Simulation summary

Q: What does DFT-PBEsol give for MgSO4 (I-4)?
A: The V/N is 17 A^3/atom.
As measured, MgSO4 (Pnma) has a volume of 11.35 Å³/atom (diffraction).

Task: estimate the rSCAN result for CSe2 (Pa-3) (remark: doubtful: it includes the strain energy of another functional's geometry).
Answer: enthalpy of formation 0.6 eV per atom

Task: estimate the DFT (r2SCAN) result for MgZn3S4 (P-4m2).
Answer: lowest ω_opt(Γ) (< 0 if imaginary) 73.68 cm-1, orientationally averaged electronic relative permittivity ε_r,∞ 4.956, zero-frequency electronic refractive index (directional average) 2.226 and birefringence (n_e − n_o) -0.027

Q: What does DFT-PBEsol give for K2PtSe2 (Cmc21)?
A: The enthalpy of formation is -0.9 eV per atom.

Q: What does optPBE-vdW give for Cu2ZnAl2Se5 (Cm)?
A: The theoretical band gap is 0.3 eV.

Q: What does DFT-PBEsol give for GaPOS3 (P1)?
A: The V/N is 20 A^3/atom.

Task: estimate the PET-MAD-S 1.6 (machine-learned potential) result for TaAu2 (P6/mmm).
Answer: largest normal-mode wavenumber at the simulation cell's Brillouin-zone center 175.4 cm-1

Q: What does TM give for Ga5Al2PAs6 (R3m)?
A: The hole conductivity effective mass (directional harmonic mean) is 0.175 m_0.